When an atomically thin sheet of 3R-MoS$_{2}$ in R3m, no. 160 (4 layers) is calculated with PBE+D3(BJ), the calculated energy band gap is 0.89 eV.

We ran optB86b-vdW on the (110) surface of Li2MgTl in Fm-3m (7.1 Å film) and found that its D(E) averaged from about 0.2 eV below to about 0.2 eV above E$_{F}$ is 0.375 states/eV per atom.

We ran HSE06 on the (010) surface of TaVO5 in P21/m (7.4 Å film) and found that its calculated direct band gap is 3.193 eV.

We ran WC on MoO3 in P4/nmm and found that its calculated energy band gap is 0.00 eV. In experiments on MoO3 (orthorhombic alpha-MoO3, Pnma), the band gap is 3.2 eV.

When neutral $\mathrm{N_{i}}$ in Hf$_{4}$CN$_{3}$ in Pm$\bar{3}$m, no. 221 (32-atom cell, from the pure elements) is calculated with r²SCAN (remark: doubtful), the E$_{f}$ is 3.06 eV.

We ran PBEsol on the (110) surface of NiAl4 in I4/m (17.3 Å film) and found that its D(E) averaged from about 0.2 eV below to about 0.2 eV above E$_{F}$ is 0.479 states/eV per atom.

When the (10$\bar{1}$1) facet of Rb$_{2}$CO$_{3}$ in P6$_{3}$/mcm, no. 193 (6.1 Å film) is calculated with MS2, the CBM depth below vacuum is 0.61 eV.

We ran PBEsol on the (100) surface of Ca6AuMg in C2/m (5.9 Å film) and found that its D(E) averaged from about 0.2 eV below to about 0.2 eV above E$_{F}$ is 0.934 states/eV per atom.

We ran SevenNet-l3i5+D3(BJ) (machine-learned potential) on an atomically thin sheet of ordered Sn$_{0.5}$Ge$_{0.5}$Bi$_{2}$Te$_{4}$ in Cm, no. 8 (1 layer) and found that its heat of formation is -0.16 eV atom⁻¹.

When the (001) facet of intermetallic Hf$_{2}$Au in I4/mmm, no. 139 (11.5 Å film) is calculated with PBEsol, the D(E) averaged from about 0.2 eV below to about 0.2 eV above E$_{F}$ is 1.383 states/eV per atom.

We ran PBEsol on the (001) surface of HfGeO4 in I41/a (7.9 Å film) and found that its CBM depth below vacuum is 4.04 eV.

We ran HSE06@PBE on a two-dimensional structure of GeBiSbTe4 (remark: doubtful) and found that its valence band maximum below the vacuum level is 5.31 eV.

We ran PBE on an atomically thin sheet of Sn$_{2}$ZrPtS$_{4}$Se$_{4}$ and found that its CBM depth below vacuum is 5.23 eV.

We ran PBE on ordered In$_{0.5}$Ga$_{0.5}$As in P3m1, no. 156 and found that its mean atomic volume is 26.7 Å3/atom.

We ran PW91 on the (11$\bar{2}$0) facet of TaVC (tantalum vanadium carbide) in P3m1, no. 156 (6.1 Å film) and found that its vacuum work function is 3.63 eV.

We ran PBEsol on a (110) film of LaC2 (about 14 Å thick) and found that its D(E) averaged from about 0.2 eV below to about 0.2 eV above E$_{F}$ is 0.316 states/eV per atom.